Computed values

According to DFT-LDA, Pd4TeSe7 [R3, no. 146] has a calculated band gap of 0.00 eV.
As measured, bulk PdSb2 (Pa-3) has a band gap of 0 eV (a metal, no gap). According to GGA-PBEsol, a (0 0 1) slab of palladium diantimonide [C2/c, no. 15] (slab thickness = 6.0 Å) has a calculated band gap of 0.00 eV.
At the DFT-LDA level, a (10-10) slab of ZrNiAl [P-62m, no. 189] (slab thickness = 17.9 Å) shows a calculated band gap of 0.00 eV.
In the lab, bulk HfS2 (1T, CdI2-type, P-3m1) shows a band gap of 1.99 eV (300 K, optical absorption). According to GGA-PBE, a 2D sheet of hafnium disulphide [P63mc, no. 186] (1-layer slab) has a calculated band gap of 1.29 eV.
As measured, ZrSiO4 (I41/amd) has a band gap of 7.1 eV (estimate from synchrotron-excited luminescence spectra). At the DFT-LDA level, zirconium orthosilicate [P2, no. 3] shows a calculated band gap of 4.45 eV.
At the HSE06@PBE level, ZrPbO4 [I41/amd, no. 141] shows a calculated band gap of 2.31 eV.
At the r²SCAN level, the (010) surface of SnPbSi4Ge6 [Cm] (12.2 Å film) shows a calculated band gap of 0.00 eV.
At the HSE level, the (001) surface of CdAs [Pbca] (8.0 Å film) shows a calculated band gap of 1.46 eV.
According to DFT-LDA, a (1 1 0) slab of BeZnO2 [I-42d, no. 122] (slab thickness = 7.6 Å) has a calculated band gap of 2.69 eV.
At the HSE06@PBE level, a (11-20) slab of Al2AsSb [P3m1, no. 156] (slab thickness = 6.3 Å) shows a calculated band gap of 1.11 eV.
Measurements on bulk Sb (amorphous) find a band gap of 0.1 eV. At the DFT-LDA level, a (11-20) slab of rhombohedral antimony (slab thickness = 6.6 Å) shows a calculated band gap of 0.34 eV.
According to HSEsol, In2Ga2P3As [Pm] has a calculated band gap of 1.38 eV.